Computed values

revPBE gives ε-iron monosilicide (P2_13) a net magnetic moment of 0.00 μB per atom. When FeSi (phase not stated) is measured, the saturation moment per atom is 0.1 μB (5 K, disordered alloy, per Fe atom, magnetisation measurements).
PBE gives hexagonal Laves phase Fe2Sc (P6_3/mmc) a net magnetic moment of 0.88 μB per atom. When it is measured, the net moment is 0.967 μB/atom (at 4.2 K, by magnetometry).
r2SCAN+rVV10 predicts that Heusler MnCo2Si (Fm-3m) has a net magnetic moment of 1.25 μB per atom. Measurements on MnCo2Si (Fm-3m) find a saturation moment per atom of 1.195 μB (single crystal, 5 K, SQUID magnetometry).
rev-vdW-DF2 predicts that corundum-type titanium(III) oxide (R-3c) has a net magnetic moment of 0.00 μB per atom.
SCAN predicts that HoMnO3 (P63cm) (remark: 4f moments left out) has a net magnetic moment of 0.27 μB per atom.
B3LYP gives CeRu4P12 (Im-3) (remark: in its own antiferromagnetic order) a net magnetic moment of 0.00 μB per atom.
LAK gives VOCl (vanadium(III) oxychloride) (Pmmn) (remark: in its own antiferromagnetic order) a net magnetic moment of 0.00 μB per atom.
SCAN predicts that orthorhombic tungsten ditelluride has a net magnetic moment of 0.00 μB per atom.
r2SCAN+rVV10 predicts that EuSe2 (I4/mcm) has a net magnetic moment of 2.33 μB per atom. When it is measured, the saturation moment per atom is 2.333 μB (tetragonal, single crystal, in a saturating field, 2 K, isothermal magnetisation).
PBE+U predicts that szomolnokite (FeSO4·H2O) (remark: in its own antiferromagnetic order) has a net magnetic moment of 0.00 μB per atom.
HSEsol gives MoPt2-type Pt2V (remark: in its own antiferromagnetic order) a net magnetic moment of 0.00 μB per atom.
HSE06 predicts that gillespite I (FeBaSi4O10) (remark: in its own antiferromagnetic order) has a net magnetic moment of 0.00 μB per atom.
r2SCAN+D3 predicts that Ti3GeC2 MAX phase has a net magnetic moment of 0.00 μB per atom.
HSE06 gives lawrencite (ferrous chloride) (remark: in its own antiferromagnetic order) a net magnetic moment of 0.00 μB per atom. Experiment gives it a saturation moment per atom of 1.467 μB (single crystal, in a saturating field, 4.2 K, saturation magnetisation above the metamagnetic transition).
r2SCAN gives ZnEu2Ge2OS6 (P-42_1m) (remark: in its own antiferromagnetic order) a net magnetic moment of 0.00 μB per atom.
PBE gives α-dicobalt silicide a net magnetic moment of 0.20 μB per atom.
PBE+D3 gives LiNiPO4 (Pnma) (remark: D3 may have made this false; in its own antiferromagnetic order) a net magnetic moment of 0.00 μB per atom.
PBE predicts that GdPt2 (Fd-3m) (remark: in its own antiferromagnetic order) has a net magnetic moment of 0.00 μB per atom. Measurements on it find a saturation moment per atom of 2.26 μB.
r2SCAN+D4 gives cubic vanadium monoxide (remark: in its own antiferromagnetic order) a net magnetic moment of 0.00 μB per atom.
optB88-vdW predicts that EuLiPSe4 (Ama2) (remark: in its own antiferromagnetic order) has a net magnetic moment of 0.00 μB per atom.
revPBE predicts that spinel cadmium chromium sulfide (Fd-3m) has a net magnetic moment of 0.86 μB per atom. In the lab, it shows a saturation moment per atom of 0.793 μB (spinel, single crystal, 4.2 K, vapor transport grown).
r2SCANh gives beta-triniobium octabromide (remark: in its own antiferromagnetic order) a net magnetic moment of 0.00 μB per atom.
MS2 predicts that MoBr3 (molybdenum tribromide) (Pmmn) (remark: in its own antiferromagnetic order) has a net magnetic moment of 0.00 μB per atom.
revPBE+D3 gives L12 Fe3Pt (Pm-3m) a net magnetic moment of 2.07 μB per atom. Experiment gives it a saturation moment per atom of 2.24 μB (Cu3Au type, 0 K, ordered state).
r2SCAN predicts that VCl3 (vanadium(III) chloride) (R-3) has a net magnetic moment of 0.50 μB per atom.
AM05 predicts that marcasite-type iron diselenide (Pnnm) has a net magnetic moment of 0.00 μB per atom.
PBE gives LiYbW2O8 (P2/c) a net magnetic moment of 0.08 μB per atom.
PBE predicts that Heusler GaVNi2 has a net magnetic moment of 0.00 μB per atom.
revPBE+D3 predicts that lead hexaferrite (PbFe12O19) (remark: D3 may have made this false) has a net magnetic moment of 0.62 μB per atom. Measurements on it find a saturation moment per atom of 0.613 μB (M-type hexagonal ferrite, per formula unit, at 0 K).
revPBE predicts that VMoO5 (vanadyl molybdate) (P4/n) (remark: in its own antiferromagnetic order) has a net magnetic moment of 0.00 μB per atom.
B3LYP gives ZnMn2O4 (zinc manganite) (I4_1/amd) (remark: in its own antiferromagnetic order) a net magnetic moment of 0.00 μB per atom.
rev-vdW-DF2 gives C14 Cr2Ti a net magnetic moment of 0.00 μB per atom.